First-principles data

C4H21NO6 [No. 11] (at 0.5 GPa) was studied in rVV10 (remark: doubtful: two programs disagree under rVV10), where its volume per atom equals 7.5 Å³ per atom. In the lab, C4H21NO6 (P21/m) at ambient pressure shows a volume of 8.44 Å³/atom (190 K, diffraction).
Au4Pd4Mg [No. 139] was studied in DFT (PBEsol), where its volume per atom equals 15.7 Å³ per atom.
Within DFT (PBEsol), FeMn5Co6 [No. 12] (remark: doubtful) is found to have a volume per atom of 10.1 Å³ per atom.
Within rev-vdW-DF2, As4SO7 [P-1] is found to have a volume per atom of 16.5 Å³ per atom.
Within rev-vdW-DF2, CdGe3Zn2O6 [No. 35] is found to have a volume per atom of 15.0 Å³ per atom.
Within DFT-LDA, MgGaInO4 [No. 160] (-0.8% biaxial strain in the (0001) plane) is found to have a volume per atom of 11.3 Å³ per atom.
Al3Rh3PtCo [No. 99] was studied in MS-PBEl, where its volume per atom equals 13.1 Å³ per atom.
Al6VTa [No. 65] was studied in PET-OMAD-S (machine-learned potential), where its volume per atom equals 15.0 Å³ per atom.
Within r2SCAN+SOC, LaZn2SbAs [P4/nmm] is found to have a volume per atom of 22.7 Å³ per atom.
Within DFT (PBEsol), MnFe2 [No. 164] is found to have a volume per atom of 10.7 Å³ per atom.
Cr2V5Ti [No. 139] was studied in r2SCAN meta-GGA, where its volume per atom equals 13.1 Å³ per atom.
Al7Ti2Pt5 [No. 65] was studied in PET-OMat-S (machine-learned potential), where its volume per atom equals 15.0 Å³ per atom.
Sr2RuBiO6 [Fm-3m] was studied in DFT (PBEsol), where its volume per atom equals 14.6 Å³ per atom.
MgZn2InGaO6 [Pm] (+0.5% biaxial strain in the (001) plane) was studied in PET-OMat-S (machine-learned potential), where its volume per atom equals 12.4 Å³ per atom.
Y8P4TeSe3 [No. 44] (at 2 GPa) was studied in DFT (PBEsol), where its volume per atom equals 22.8 Å³ per atom.
AlIn3N3Sb [No. 6] was studied in PET-MAD-S 1.6 (machine-learned potential), where its volume per atom equals 18.9 Å³ per atom.